Simulation summary

compound & space group & system & theory & remark & result & observed \\
\hline
Na5LiF6 & C2/m & -1.5% uniaxial strain along [100] & PET-MAD-S 1.6 (machine-learned potential) & - & V/N 11.4 Å^3/atom & - \\
ordered Hf0.25Zr0.75O2 & C222, No. 21 & +3% equibiaxial strain in (100), other strain components zero & HSE06@PBE & - & calculated bandgap energy 5.90 eV & - \\
matlockite (PbFCl) & P4/nmm & - & DFT (PBE) & - & calculated min. direct gap 3.464 eV & band gap 5.2 eV (single crystal, reflection spectroscopy) \\
Ca3 O4 Zn1 & R-3m, No. 166 & - & DFT (PBE) & without LO-TO splitting & ω_max(Γ) 525 cm-1 & - \\
CoNiGeSi & P21 & +1.6% biaxial strain in the (001) plane & DFT (PBE) & - & V/N 12.1 Å^3/atom & - \\
Co1 Ga1 Nb2 S2 & Pm, No. 6 & - & DFT (PBE) & - & calculated bandgap energy 0.00 eV & - \\
Ba1 Bi2 Pb2 & P-3m1, No. 164 & - & LAK & doubtful: it relaxed to a cell whose proportions differ from the given one's by over 8% & reciprocal of the direction-averaged inverse hole effective mass 0.550 m_0 & - \\
Co6 Cu1 & R-3m, No. 166 & +2% (0001) biaxial strain & r2SCAN+rVV10 & - & density of states within about 0.2 eV of the Fermi energy 0.660 states/eV per atom; near-EF spin polarization -60.48 %; largest single-site spin moment (m_max) 1.939 μB & - \\
ordered AlAs0.5Sb0.5 & P-4m2, No. 115 & same cell size and shape as Ga2AsSb & DFT (r2SCAN) & - & bulk elastic modulus 68 GPa & - \\
Cu10 Hg2 S13 Sb4 & I-42m, No. 121 & -1% (001) biaxial strain & DFT-LDA & doubtful: the gap is so narrow that the bands may be crossed or inverted & calculated min. direct gap 0.257 eV & - \\
Pt3Bi2Se2 & I213 & -1% uniaxial strain along [110] & SevenNet-0 (machine-learned potential) & - & E_strain -2.972 meV per atom; σ (uniaxial, tension positive) -0.267 GPa & - \\
rutile ruthenium oxide & - & under 6 GPa & DFT (PBEsol) & - & softest optical mode frequency at q = 0 (negative if unstable) 166.5 cm-1 & - \\
ordered RuGe0.5Si0.5 & Pmn21, No. 31 & - & PET-OMat-S (machine-learned potential) & - & bulk elastic modulus 195 GPa & - \\
Ag6InSn & P4/mmm & -1% biaxial strain in the (100) plane & LDA (VWN) & - & calculated bandgap energy 0.00 eV & - \\
MgMn6Sn6 & P6/mmm & +2% biaxial strain in the (0001) plane & DFT (PBEsol) & - & lattice strain perpendicular to the (0001) planes -0.974 % & - \\
Si4 Ta1 Ti1 & Amm2, No. 38 & -0.75% (001) biaxial strain & MACE-MPA-0 (machine-learned potential) & - & E_strain 2.004 meV per atom; mean biaxial stress (tension positive) -2.966 GPa & - \\
ordered Mg0.5Zn0.5O & P3m1, No. 156 & +1% (0001) biaxial strain & DFT (PBE) & - & lattice strain perpendicular to the (0001) planes -1.063 % & - \\
As1 Bi1 Hg1 Sn1 & R3m, No. 160 & under 2 GPa & DFT (PBE) & - & V/N 33.6 Å^3/atom & - \\
ordered Ge0.625Si0.375 & P3m1, No. 156 & uniaxially strained by -0.8% along [1-100] & Tersoff (force field) & - & V/N 21.5 Å^3/atom & - \\
Al2 La1 Lu1 O6 & R3, No. 146 & +1% (0001) biaxial strain & CHGNet 0.3.0 (machine-learned potential) & - & E_strain 2.603 meV per atom; mean biaxial stress (tension positive) 3.897 GPa & - \\
vanadium(IV) oxide & I41/amd, No. 141 & under 3 GPa & PET-OMat-S (machine-learned potential) & - & V/N 11.2 Å^3/atom & VO2 (P21/c) at ambient pressure: volume 9.84 Å³/atom (diffraction) \\
Ta8Nb2C5 & C2/m & - & DFT (PBEsol) & - & softest optical mode frequency at q = 0 (negative if unstable) 82.91 cm-1 & - \\
Li2 Nb1 O6 V1 & R-3, No. 148 & same cell size and shape as Li2TaNbO6 & DFT-LDA & - & average nearest-neighbor distance 1.930 Å; V-site bond length averaged over the 6 nearest neighbours 1.881 Å & - \\
Si2GeO6 & C222 & at 7.5 GPa & DFT (PBEsol) & - & relative volume variation -6.006 % & - \\